Computed values

* TiSiC₂ (No. 156), 12 GPa: DSH theoretical direct gap Eg,dir 1.866 eV
* KZn₂AlS₄ (No. 121): HSE06 hybrid DFT theoretical direct gap Eg,dir 2.962 eV
* Ba₂ZrSnO₆ (No. 225), 6 GPa: r2SCAN meta-GGA theoretical direct gap Eg,dir 5.218 eV [lab value: BaZr0.5Sn0.5O3 (alloy, Pm-3m) at ambient pressure: band gap = 4.2 eV (UV-vis diffuse reflectance at room temperature)]
* AgGaCl3Br (P1), +1% uniaxial strain along [100]: HISS theoretical direct gap Eg,dir 5.488 eV
* Ga3AlP2Sb2 (P3m1), on the lattice of Ga3AlP2As2: HSE06 hybrid DFT theoretical direct gap Eg,dir 0.484 eV
* KRbS (No. 131): HSE06 hybrid DFT theoretical direct gap Eg,dir 3.066 eV
* InGa₅As₆ (No. 25): B3PW91 theoretical direct gap Eg,dir 1.259 eV
* CsAgPdO2 (C2/m): DFT (PBEsol) (remark: doubtful: the gap is so narrow that the bands may be crossed or inverted) theoretical direct gap Eg,dir 0.239 eV
* tetragonal scheelite bismuth vanadate (No. 88), ε_[001] = +1%, uniaxial: r2SCAN+D3(BJ) theoretical direct gap Eg,dir 2.483 eV
* ScBi2SbS6 (P1): DD-RSH-CAM theoretical direct gap Eg,dir 2.560 eV
* Ca₂Na₂SeTeF₂ (No. 99): HISS theoretical direct gap Eg,dir 3.051 eV, hole effective mass mh* harmonically averaged over directions 0.604 m₀, modulus of rigidity (Hill average) 17.28 GPa, Young's modulus (Voigt–Reuss–Hill average) 45.92 GPa, second-order elastic constant C11 82.05 GPa, second-order elastic constant C12 20.22 GPa
* Pb₅SnS₅Te (No. 156): HSE06 hybrid DFT (remark: doubtful) theoretical direct gap Eg,dir 1.139 eV